First-principles data

Crystal & Space group & measured & Method & Calculated band gap Eg [eV] \\
\hline
BeGaPSe & R3m, rhombohedral & - & HSE06+D3 & 2.3 \\
Y2V2O7 & Fd-3m & - & DFT-HSE06 & 2.0 \\
Ba4InN2 & C2/m, monoclinic & - & r2SCAN+rVV10 & 0.0 \\
Na2Se2O5 & P21/m, monoclinic & - & DFT-HSE06 & 4.0 \\
Zr5Ge3O & P63/mcm, hexagonal & - & DFT-PBEsol & 0.0 \\
CsSnP3 & R-3m, rhombohedral & - & DFT-HSE06 & 1.9 \\
wurtzite zinc monoselenide & - & band gap 2.8 eV (wurtzite, 0 K, direct) & DFT-HSE06 & 2.5 \\
LiNiAu6 & P4/mmm, tetragonal & - & DFT-r2SCAN & 0.0 \\
ZnBe3Se4 & I-42m, tetragonal & - & r2SCAN+rVV10 & 3.1 \\
Mg2NiHg & Fm-3m, cubic & - & DFT-HSE06 & 0.0 \\
CoSi4 & P4/mmm, tetragonal & - & DFT-PBEsol & 0.0 \\
Ca2Zn2As2S & R-3m, rhombohedral & - & DFT-HSE06 & 1.6 \\
CaTa2O4 & Pbcm, orthorhombic & - & HSEsol & 2.2 \\
BT2 (BaTi2O5) & C2, monoclinic & band gap 3.4 eV (single crystal, optical absorption edge) & DFT-HSE06 & 3.8 \\
HgZr3N2 & P63/mmc, hexagonal & - & DFT-r2SCAN & 0.0 \\
HfZrOs4Si2 & P4/mmm & - & DFT-HSE06 & 1.1 \\
LiBiMgO4 & P4122 & - & DFT-HSE06 & 2.8 \\
Ba3PdO4 & Pmmm, orthorhombic & - & DFT-HSE06 & 1.7 \\
AlTiAsO6 & P321 & - & DFT-HSE06 & 4.0 \\
Eu2NiN & Cmcm, orthorhombic & - & DFT-r2SCAN & 0.0 \\
MgAlSbTe & Pca21, orthorhombic & - & DFT-HSE06 & 2.5 \\
Ba4Sb2O & Pcca, orthorhombic & - & DFT-HSE06 & 1.0 \\
Sr2Ca3V3O13 & P-3, trigonal & - & r2SCAN+U & 2.6 \\
magnesium wolframate (MgWO4) & C2/m, monoclinic & MgWO4 (wolframite, monoclinic, P2/c): band gap 4.06 eV & DFT-HSE06 & 5.9 \\
ordered Mg0.5Cd0.5As2 & P2221, orthorhombic & - & G0W0 with spin-orbit coupling & 1.6 \\
TiO2 & P21/c & TiO2 (anatase, I41/amd): band gap 3.2 eV & DFT-HSE06 & 4.0 \\
Ag24BiO4(PO4)7 & I23, cubic & - & r2SCANh & 0.8 \\
Zr2Pb & P63/mmc & - & DFT-r2SCAN & 0.0 \\
Tl3BaCd2Cl3F6 & Cmcm, orthorhombic & - & DFT-HSE06 & 3.3 \\
CaZnWO5 & C2/m, monoclinic & - & r2SCANh & 4.3 \\
Li3Cu2Al5S10 & Pna21, orthorhombic & - & DD-RSH-CAM with spin-orbit coupling & 4.9 \\
Ca15ZnO16 & P42/nmc, tetragonal & - & r2SCAN0 & 5.3 \\